DFT (PBEsol) gives a neutral native Se interstitial (Se_i) in Sr3SeTe2 (No. 164) (24-atom cell) a calculated largest gap near E_F of 1.643 eV and a calculated HOMO-LUMO gap of 1.643 eV.
hybrid DFT (HSE06) predicts that AlMnTlF6 (No. 149) has a calculated largest gap near E_F of 5.369 eV, a calculated HOMO-LUMO gap of 5.369 eV and a highest spin moment of any atom of 4.475 μ_B.
BEEF-vdW predicts that 4H-SnS2 (No. 186) has a calculated largest gap near E_F of 1.494 eV and a calculated HOMO-LUMO gap of 1.494 eV. In the lab, it shows a band gap of 2.22 eV (4-layer polytype, optical absorption).
hybrid DFT (HSE06) predicts that a neutral vacancy on the Hg sublattice (V_Hg) in RhHgF6 (No. 148) (32-atom cell) has a calculated largest gap near E_F of 1.128 eV, a calculated HOMO-LUMO gap of 0.045 eV, a net spin magnetic moment per cell of 6 μ_B and a highest spin moment of any atom of 0.968 μ_B.
HSE06+D3(BJ) gives Au3TlO6 (No. 12) a calculated largest gap near E_F of 2.474 eV and a calculated HOMO-LUMO gap of 2.474 eV.
TPSSh gives a neutral vacancy on the Te sublattice (V_Te) (site 5 of 5) in Zn4Cd2SeTe5 (No. 1) (24-atom cell) a calculated largest gap near E_F of 1.594 eV and a calculated HOMO-LUMO gap of 1.594 eV.
MGGAC gives a neutral vacancy on the Tl sublattice (V_Tl) in PdTl2ClBr3 (No. 38) (28-atom cell) a calculated largest gap near E_F of 1.231 eV and a calculated HOMO-LUMO gap of 0.000 eV.
B3LYP gives a Hf-for-Sc substitution (Hf_Sc) (next to 5 Br and 1 Co) in CoSc7Br12 (No. 148) (7.14% Hf) (remark: doubtful) a calculated largest gap near E_F of 0.821 eV.
hybrid DFT (HSE06) predicts that chalcopyrite AlCuSe2 has a calculated largest gap near E_F of 2.284 eV and a calculated HOMO-LUMO gap of 2.284 eV. Experiment gives it a band gap of 2.7 eV (chalcopyrite, direct).
DFT (r2SCAN) predicts that HfMgO3 (No. 148) has a calculated largest gap near E_F of 5.619 eV and a calculated HOMO-LUMO gap of 5.619 eV.
hybrid DFT (HSE06) predicts that Ga2SrB2O7 (No. 63) has a calculated largest gap near E_F of 5.974 eV and a calculated HOMO-LUMO gap of 5.974 eV.
hybrid DFT (HSE06) predicts that a neutral native Se interstitial (Se_i) in Mg5CaSe6 (No. 12) (36-atom cell) has a calculated largest gap near E_F of 3.053 eV and a calculated HOMO-LUMO gap of 3.053 eV.
DFT (PBEsol) predicts that a neutral vacancy on the S sublattice (V_S) (site 2 of 3) in GaCsS3 (No. 14) (40-atom cell) has a calculated largest gap near E_F of 2.469 eV and a calculated HOMO-LUMO gap of 2.469 eV. Experimentally, GaCsS3 (P21/c) has an optical gap of 2.78 eV (at an unstated temperature, by diffuse reflectance spectroscopy, on a powder).
GW (G0W0@r²SCAN) gives a neutral vacancy on the N sublattice (V_N) in CdCsN3O6 (No. 146) (33-atom cell) a calculated largest gap near E_F of 4.086 eV and a calculated HOMO-LUMO gap of 4.086 eV.
hybrid DFT (HSE06) predicts that a Ga-for-Ag substitution (Ga_Ag) in 3R-InAgO2 (1 in 7) has a calculated largest gap near E_F of 0.981 eV and a calculated HOMO-LUMO gap of 0.981 eV. Experiment gives undoped InAgO2 (3-layer polytype, R-3m) a band gap of 2.05 eV (powder, diffuse reflectance).
hybrid DFT (HSE06) gives AlIn4CuSe8 (No. 111) a calculated largest gap near E_F of 1.289 eV and a calculated HOMO-LUMO gap of 1.289 eV.
hybrid DFT (HSE06) gives a neutral In-on-Tl antisite in RbTlIn2I4 (P2/m) (32-atom cell) a calculated largest gap near E_F of 2.505 eV and a calculated HOMO-LUMO gap of 2.505 eV.
hybrid DFT (HSE06) gives a N-for-O substitution (N_O) in RhKO2 (No. 166) (7.14% N) a calculated largest gap near E_F of 1.852 eV, a calculated HOMO-LUMO gap of 1.852 eV, a net spin magnetic moment per cell of 1 μ_B and a highest spin moment of any atom of 0.380 μ_B.
hybrid DFT (HSE06) gives a neutral H interstitial in In4AlP2Sb3 (P1) (30-atom cell) a calculated largest gap near E_F of 0.684 eV and a calculated HOMO-LUMO gap of 0.000 eV.
DFT (r2SCAN) predicts that alpha-RuP4 has a calculated largest gap near E_F of 0.955 eV and a calculated HOMO-LUMO gap of 0.955 eV. As measured, it has a band gap of 0.38 eV (r, CdP4 type, powder, 300 to 500 K, thermal gap, twice the resistivity activation energy, resistivity vs temperature).
vdW-DF-cx predicts that an In-for-Si substitution (In_Si) (site 3 of 4) in 8H-SiC (3.12% In) has a calculated largest gap near E_F of 1.224 eV and a calculated HOMO-LUMO gap of 0.000 eV. Measurements on undoped SiC (8H, P63mc) find a band gap of 2.86 eV (indirect, exciton gap).
WC gives a Ce-for-Sr substitution (Ce_Sr) in SnSrO3 (No. 74) (25% Ce) (remark: doubtful: the moment doesn't fit the electron count, so bands are partly filled on this k-mesh) a calculated largest gap near E_F of 1.783 eV and a calculated HOMO-LUMO gap of 0.000 eV. Experimentally, undoped SnSrO3 (Pnma) has an optical gap of 4.1 eV (roughly, an indirect gap, at an unstated temperature).
hybrid DFT (HSE06) predicts that Ba2RuInO6 (Fm-3m) (remark: not the ground state) has a calculated largest gap near E_F of 2.388 eV, a calculated HOMO-LUMO gap of 2.388 eV and a highest spin moment of any atom of 1.825 μ_B.
HSEsol gives Ge5Si (P31m) a calculated largest gap near E_F of 0.615 eV and a calculated HOMO-LUMO gap of 0.615 eV.